DFT results

formula & symmetry & system & method & remark & result & lab value \\
\hline
hcp Re & P63/mmc & at 10 GPa & r²SCAN & - & 300 K lattice-scattering resistivity in the basal plane 14.43 μΩ cm; e-ph resistivity at room temperature (I ∥ c) 10.30 μΩ cm; electron-phonon coupling parameter 0.738; electron mean free path at room temperature 5.529 nm & Re (P63/mmc) at ambient pressure: resistivity = 17.5 μΩ cm (single crystal, in the basal plane, 275 K), electron–phonon coupling constant = 0.46 (by McMillan's formula); Re (hcp, P63/mmc) at ambient pressure: resistivity = 17.63 μΩ cm (single crystal, along c, 300 K) \\
rhombohedral B2PSb & R3m & - & HSE06@PBE & - & computed Eg (direct) 2.297 eV & - \\
B3 BeTe & - & - & PBE+D4 & - & electron effective mass 0.35 m0 & - \\
hexagonal HfWN2 & P-6m2 & - & PBEsol & - & lowest zone-center optical phonon frequency (negative if imaginary) 130.2 cm⁻¹ & - \\
stishovite (SiO2) & - & uniaxially strained by -1% along [110] & PBEsol+D3(BJ) & - & computed Eg (direct) 5.443 eV & unstrained SiO2 (P42/mnm): optical gap = 8.75 eV (single crystal, 290 K, optical absorption threshold) \\
3C-SiC & F-43m & - & PET-MAD-S 1.6+D3(BJ) (machine-learned potential) & - & atomic volume 10 Å^3/atom & volume = 10.35 Å³/atom (diffraction) \\
tetragonal HfTaCN & P4/mmm & - & PBEsol & - & 300 K lattice-scattering resistivity in the basal plane 15.18 μΩ cm; e-ph resistivity at room temperature (I ∥ c) 15.41 μΩ cm; electron-phonon coupling parameter 0.759; electron mean free path at room temperature 4.957 nm & - \\
rhombohedral Ti2CAs & R-3m & - & r²SCAN & - & average DOS within approximately ±0.2 eV of the Fermi level 0.587 states/eV per atom; Fermi velocity averaged over the Fermi surface 3.573 10⁵ m/s; polycrystalline shear modulus in the Voigt-Reuss-Hill approximation 87.14 GPa; Hill-averaged Young's modulus 224.6 GPa; C11 269.4 GPa; C12 133.1 GPa & - \\
tetragonal SrCaF4 & P4/mmm & - & PBE & - & atomic volume 15 Å^3/atom & - \\
rhombohedral TaHfC2 & R-3m & same cell size and shape as TaNbC2 & rev-vdW-DF2 & - & average DOS within approximately ±0.2 eV of the Fermi level 0.259 states/eV per atom; Fermi velocity averaged over the Fermi surface 7.838 10⁵ m/s & - \\
tetragonal YScIn2N4 & P4mm & - & PBEsol & - & C33 299.8 GPa; C44 119.8 GPa; Hill-averaged Poisson ratio 0.246; polycrystalline P-wave velocity 6.889 km s⁻¹; transverse sound velocity vt of the polycrystalline aggregate 3.998 km s⁻¹; Debye temperature from elastic constants 565.9 K & - \\
anti-CdI2-type Ta2C & - & under 9 GPa & r²SCAN & - & atomic volume 13 Å^3/atom & Ta2C (P-3m1) at ambient pressure: volume = 13.77 Å³/atom (293 K, diffraction) \\
trigonal SrGaSnH & P3m1 & +4.5% [0001] uniaxial strain, lateral dimensions fixed & HSE06@PBE & - & computed Eg (direct) 1.020 eV & - \\
Ba4TeSe3 & Pm-3m & - & PBEsol & - & electron effective mass 0.38 m0 & - \\
TiAl2Ru3 & P4/mmm & - & r²SCAN & - & average DOS within approximately ±0.2 eV of the Fermi level 0.624 states/eV per atom; direction-averaged Drude plasma frequency 6.103 eV; ħω_p,ab 6.284 eV; Drude ħω_p (c-axis component) 5.723 eV; directionally averaged resistivity–mean free path product 7.908 10⁻¹⁶ Ω m²; basal-plane ρλ 7.661 10⁻¹⁶ Ω m² & - \\
cubic SrF2 & Fm-3m & under 10 GPa & PBE & doubtful & hole effective mass mh* harmonically averaged over directions 2.082 m0 & - \\